{"compound": "BaAl2ZrO6", "space_group": "Imm2", "method": "rigid-ion Morse (force field)", "volume per atom [Å^3/atom]": 11}
{"compound": "Cr₂K₃NaO₈", "space_group": "No. 164", "system": "[0001] axis strained uniaxially by +3%", "experiment": "unstrained Cr2K3NaO8 (P-3m1): volume = 15.97 Å³/atom (diffraction)", "method": "SevenNet-0 (machine-learned potential)", "volume per atom [Å^3/atom]": 17}
{"compound": "TiVGe4", "space_group": "F222", "method": "revPBE", "volume per atom [Å^3/atom]": 16}
{"compound": "GeNi₄Si₃", "space_group": "No. 146", "method": "PBE", "volume per atom [Å^3/atom]": 12}
{"compound": "O₄RuTi", "space_group": "No. 14", "system": "under biaxial strain of +2% in the (010) plane", "method": "MACE-MPA-0 (machine-learned potential)", "volume per atom [Å^3/atom]": 10}
{"compound": "N₄NbTaV₂", "space_group": "No. 25", "method": "PET-OMat-S (machine-learned potential)", "volume per atom [Å^3/atom]": 10}
{"compound": "PbSb", "space_group": "No. 123", "method": "r2SCAN+rVV10", "volume per atom [Å^3/atom]": 31}
{"compound": "Al₆Re", "space_group": "No. 63", "system": "[100] axis strained uniaxially by +2.4%", "method": "PET-OMAD-S (machine-learned potential)", "volume per atom [Å^3/atom]": 16}